Computed values

At the PBEsol level, Cs<sub>2</sub>SnPbCl<sub>6</sub> (P4/mmm) (-1% biaxial strain in the (001) plane) shows an atomic volume of 33.9 Å^3/atom. At the PET-MAD-S 1.6+D3(BJ) (machine-learned potential) level, TaNb<sub>3</sub>Bi<sub>4</sub> (Pmm2) shows an atomic volume of 22.6 Å^3/atom. At the EAM (force field) level, B2 TiFe (+3.6% biaxial strain in the (001) plane) shows an atomic volume of 14.5 Å^3/atom. When unstrained TiFe (Pm-3m) is measured, the volume is 13.18 Å³/atom (diffraction). At the PBE level, Hf<sub>2</sub>ZrTiS<sub>8</sub> (P-42m) (at 5 GPa) shows an atomic volume of 19.2 Å^3/atom. At the PBE level, B2 WMo shows an atomic volume of 15.9 Å^3/atom. According to PBEsol, Ag<sub>2</sub>Sn (R-3m) has an atomic volume of 19.5 Å^3/atom. According to MACE-MPA-0 (machine-learned potential), Pb<sub>3</sub>ZrTi<sub>2</sub>O<sub>9</sub> (Cmmm) (at 2.5 GPa) has an atomic volume of 13.2 Å^3/atom. At the PBEsol level, beta-SnTe (at 1.5 GPa) shows an atomic volume of 30.1 Å^3/atom. In the lab, SnTe (Fm-3m) at ambient pressure shows a volume of 31.11 Å³/atom (diffraction). According to MACE-MPA-0+D3(BJ) (machine-learned potential), beta-Zn<sub>2</sub>V<sub>2</sub>O<sub>7</sub> (-1.2% uniaxial strain along [100]) has an atomic volume of 12.4 Å^3/atom. As measured, unstrained Zn2V2O7 (C2/m) has a volume of 12.71 Å³/atom (diffraction). According to MACE-MPA-0 (machine-learned potential), B2 AuZn (Pm-3m) has an atomic volume of 16.2 Å^3/atom. When AuZn (Pm-3m) is measured, the volume is 15.58 Å³/atom (diffraction). According to rigid-ion Morse (force field), TiSi<sub>2</sub>O<sub>6</sub> (C2) has an atomic volume of 14.4 Å^3/atom. According to PBE+D3(BJ), Mo<sub>3</sub>NbSe<sub>8</sub> (Pmm2) has an atomic volume of 19.9 Å^3/atom. At the PET-OMat-S (machine-learned potential) level, Ge<sub>3</sub>Si<sub>3</sub>N<sub>8</sub> (R3) (-1.6% biaxial strain in the (10-10) plane) shows an atomic volume of 10.4 Å^3/atom. At the LDA level, 2H-SiGe shows an atomic volume of 20.6 Å^3/atom. At the rev-vdW-DF2 level, Ti<sub>2</sub>WMoTe<sub>8</sub> (P-6m2) (+1.6% uniaxial strain along [1-100]) shows an atomic volume of 26.5 Å^3/atom. At the r2SCAN level, 15R-SiC (-0.5% biaxial strain in the (0001) plane) shows an atomic volume of 10.2 Å^3/atom. In the lab, unstrained SiC (P3m1) shows a volume of 10.34 Å³/atom (diffraction). According to PET-MAD-S 1.6 (machine-learned potential), MgCdSe2 (P3m1) has an atomic volume of 27.5 Å^3/atom. At the PBEsol level, thortveitite-type In2Ge2O7 (C2/m) (-1% uniaxial strain along [010]) shows an atomic volume of 13.0 Å^3/atom. Experimentally, unstrained In2Ge2O7 (C2/m) has a volume of 12.73 Å³/atom (300 K, diffraction). At the GFN1-xTB (tight binding) level, In<sub>5</sub>Al<sub>3</sub>P<sub>7</sub>As (Cm) (+3% biaxial strain in the (001) plane) shows an atomic volume of 24.8 Å^3/atom. According to PBEsol+D3(BJ), Ga<sub>2</sub>AlSb<sub>3</sub> (P3m1) has an atomic volume of 28.2 Å^3/atom. At the PBE+D3(BJ) level, HfZrS<sub>4</sub> (P-3m1) shows an atomic volume of 21.6 Å^3/atom. At the PBEsol level, PdAu (R-3m) (+0.75% biaxial strain in the (0001) plane) shows an atomic volume of 15.8 Å^3/atom. At the PBEsol level, YAl<sub>2</sub>N<sub>3</sub> (Cmc2<sub>1</sub>) shows an atomic volume of 12.4 Å^3/atom. According to PBEsol, TiZrN<sub>2</sub> (P-6m2) has an atomic volume of 10.6 Å^3/atom.